InSbGeSe4 in No. 160 was studied in r2SCAN+rVV10, where its ρ_calc equals 5.932 g/cm³, its average nearest-neighbor distance equals 2.747 Å, its unit-cell edge length a equals 3.987 Å, its c-axis lattice parameter equals 38.13 Å and its mean distance between the Se site and its first-shell neighbors equals 2.828 Å.
W2Ni in I4/mcm was studied in DFT-r2SCAN, where its ρ_calc equals 16.83 g/cm³, its average nearest-neighbor distance equals 2.481 Å, its unit-cell edge length a equals 5.965 Å, its c-axis lattice parameter equals 4.728 Å and its ⟨d_NN⟩ (Ni site, 10-fold coordination) equals 2.505 Å.
AuAlO2 in No. 33 was studied in DFT-HSE06, where its ρ_calc equals 7.632 g/cm³, its average nearest-neighbor distance equals 1.842 Å, its unit-cell edge length a equals 6.034 Å, its b equals 6.386 Å, its c-axis lattice parameter equals 5.781 Å and its ⟨d_NN⟩ (Au site, 4-fold coordination) equals 2.460 Å.
Within DFT-PBEsol, Zr2V2CN in No. 10 is found to have a ρ_calc of 6.479 g/cm³, an average nearest-neighbor distance of 2.061 Å, a unit-cell edge length a of 4.983 Å, a b of 3.093 Å, a c-axis lattice parameter of 5.308 Å and a β angle of the conventional unit cell of 103.5 degrees.
Pd2AlGaTe8 in No. 2 was studied in DFT-PBEsol, where its ρ_calc equals 7.384 g/cm³, its average nearest-neighbor distance equals 2.707 Å, its unit-cell edge length a equals 6.629 Å, its b equals 6.674 Å, its c-axis lattice parameter equals 8.055 Å and its mean bond length at the Al site for 6-fold coordination equals 2.770 Å.
Within DFT-PBEsol, SnHg2TeSSe in P21 (at 1 GPa) is found to have a ρ_calc of 7.617 g/cm³, an average nearest-neighbor distance of 2.627 Å, a distance from sulfur to the closest atom in its first coordination shell of 2.549 Å and a volume change of -8.541 %.
Within DFT-r2SCAN, AgMgSbO4 in No. 82 is found to have a ρ_calc of 4.443 g/cm³, an average nearest-neighbor distance of 1.962 Å, a unit-cell edge length a of 5.294 Å, a c-axis lattice parameter of 8.479 Å and a ⟨d_NN⟩ (Mg site, 4-fold coordination) of 1.952 Å.
Within DFT-r2SCAN, Cs5AuS2Se in P4/mmm is found to have a ρ_calc of 3.530 g/cm³, an average nearest-neighbor distance of 3.070 Å, a unit-cell edge length a of 6.542 Å, a c-axis lattice parameter of 11.04 Å and a mean nearest-neighbour (NN) separation for sulfur of 2.291 Å.
Within DFT-r2SCAN, Tl2S in P-3m1 is found to have a ρ_calc of 7.659 g/cm³, an average nearest-neighbor distance of 2.930 Å, a unit-cell edge length a of 4.180 Å, a c-axis lattice parameter of 6.315 Å and a ⟨d_NN⟩ (S site, 6-fold coordination) of 2.930 Å. Experiment gives it a = 4.05, c = 6.063 Å (diffraction). Experiment gives Tl2S (R-3) a density of 8460 kg/m³, or 8.46 g/cm³ (298 K).
Zr5In3 in No. 65 was studied in DFT-r2SCAN, where its ρ_calc equals 7.461 g/cm³, its average nearest-neighbor distance equals 3.120 Å, its unit-cell edge length a equals 8.912 Å, its b equals 8.941 Å, its c-axis lattice parameter equals 4.472 Å and its ⟨d_NN⟩ (Zr site, 12-fold coordination) equals 3.155 Å.
Within DFT-r2SCAN, CdHg2S2Se in No. 160 is found to have a ρ_calc of 6.740 g/cm³, an average nearest-neighbor distance of 2.575 Å, a unit-cell edge length a of 4.243 Å, a c-axis lattice parameter of 31.13 Å and a ⟨d_NN⟩ (Hg site, 4-fold coordination) of 2.592 Å.
Within DFT-r2SCAN, Mg2V4CN in No. 164 is found to have a ρ_calc of 4.450 g/cm³, an average nearest-neighbor distance of 2.232 Å, a unit-cell edge length a of 2.932 Å, a c-axis lattice parameter of 13.96 Å and a ⟨d_NN⟩ (V site, 3-fold coordination) of 1.999 Å.
Pt2CoNiCu2Al4 in No. 8 was studied in DFT-r2SCAN, where its ρ_calc equals 8.623 g/cm³, its average nearest-neighbor distance equals 2.438 Å, its unit-cell edge length a equals 12.25 Å, its b equals 4.056 Å, its c-axis lattice parameter equals 7.030 Å and its β angle of the conventional unit cell equals 125.0 degrees.
Within DFT-r2SCAN, Ta3In3Al2 in No. 189 is found to have a ρ_calc of 10.47 g/cm³, an average nearest-neighbor distance of 2.821 Å, a unit-cell edge length a of 7.543 Å, a c-axis lattice parameter of 3.029 Å and a ⟨d_NN⟩ (Ta site, 12-fold coordination) of 2.951 Å.
SrCo3Ga2 in No. 191 was studied in DFT-PBEsol, where its ρ_calc equals 7.407 g/cm³, its average nearest-neighbor distance equals 2.523 Å, its unit-cell edge length a equals 5.274 Å, its c-axis lattice parameter equals 3.759 Å and its ⟨d_NN⟩ (Co site, 8-fold coordination) equals 2.528 Å.
Within r2SCAN+D3(BJ), ZnSb2Se in No. 160 is found to have a ρ_calc of 5.629 g/cm³, an average nearest-neighbor distance of 2.622 Å, a unit-cell edge length a of 4.064 Å, a c-axis lattice parameter of 23.99 Å and a ⟨d_NN⟩ (Se site, 3-fold coordination) of 2.431 Å.